DFT results

Calculations on thortveitite-type Ca2As2O7 (space group C2/m) with DFT-r2SCAN yield a ΔH_f of -2.3 eV atom⁻¹.
Calculations on GaScTe3 (space group P63/mcm) with DFT-r2SCAN yield a ΔH_f of -0.8 eV atom⁻¹.
Calculations on LaSrSe3 (space group P21/c) with r2SCAN+rVV10 yield a ΔH_f of -2.1 eV atom⁻¹.
Calculations on MgTl (space group R-3m) (no spin) with DFT-r2SCAN yield a ΔH_f of 0.0 eV atom⁻¹. When MgTl (Pm-3m) is measured, the formation enthalpy is -12 kcal/mol (298 K).
With DFT-r2SCAN, we obtain for GaInS3 (space group Cc) a ΔH_f of -0.8 eV atom⁻¹.
Calculations on MoCuBa2O6 (space group I4/mmm) with r2SCAN+U yield a ΔH_f of -2.4 eV atom⁻¹.
With DFT-PBE, we obtain for ZrAs (space group Fm-3m) a ΔH_f of -1.1 eV atom⁻¹.
Calculations on brannerite-type magnesium metavanadate with DFT-r2SCAN yield a ΔH_f of -2.7 eV atom⁻¹. In experiments on it, the formation enthalpy is -2200 kJ/mol (298 K, Kubaschewski's thermochemical tables).
With r2SCAN+rVV10, we obtain for Th3CO3Se (space group R3m) a ΔH_f of -2.9 eV atom⁻¹.
With DFT-r2SCAN, we obtain for Mo2LiNa3O8 (space group P4332) a ΔH_f of -2.2 eV atom⁻¹.
Calculations on Al4CaSr (space group F-43m) with DFT-r2SCAN yield a ΔH_f of -0.3 eV atom⁻¹.
With DFT-r2SCAN, we obtain for tetragonal pentatantalum trisilicide a ΔH_f of -0.6 eV atom⁻¹. Experimentally, Ta5Si3 (I4/mcm) has a formation enthalpy of -76 kcal/mol (298 K).
Calculations on LiCuTiF6 (space group P312) with DFT-r2SCAN yield a ΔH_f of -3.0 eV atom⁻¹.
Calculations on Pd4P (space group Cmmm) with DFT-r2SCAN yield a ΔH_f of -0.4 eV atom⁻¹.
With r2SCAN+rVV10, we obtain for TlScTe2 (space group R-3m) a ΔH_f of -1.1 eV atom⁻¹.
With DFT-r2SCAN, we obtain for La3Fe2H15 (space group R3m) a ΔH_f of -0.4 eV atom⁻¹.
With DFT-r2SCAN, we obtain for Sn2Pt2La (space group P4/nmm) a ΔH_f of -1.0 eV atom⁻¹.
Calculations on Sr3O5C (space group Pnma) with DFT-r2SCAN yield a ΔH_f of -2.6 eV atom⁻¹.
Calculations on AgS2 (space group Pnnm) with DFT-r2SCAN yield a ΔH_f of -0.1 eV atom⁻¹.
With HSE06+D3, we obtain for Ga2CdSeS3 (space group P2) a ΔH_f of -0.8 eV atom⁻¹.
With DFT-PBE, we obtain for L21 InPd2Y a ΔH_f of -0.8 eV atom⁻¹.
Calculations on TaSI2 (space group C2/m) with HSE06+D3 yield a ΔH_f of -0.7 eV atom⁻¹.
With DFT-r2SCAN, we obtain for Th4CN3 (space group Pm-3m) a ΔH_f of -1.4 eV atom⁻¹.
Calculations on Co2CeAs2 (space group I4/mmm) with DFT-r2SCAN yield a ΔH_f of -0.7 eV atom⁻¹.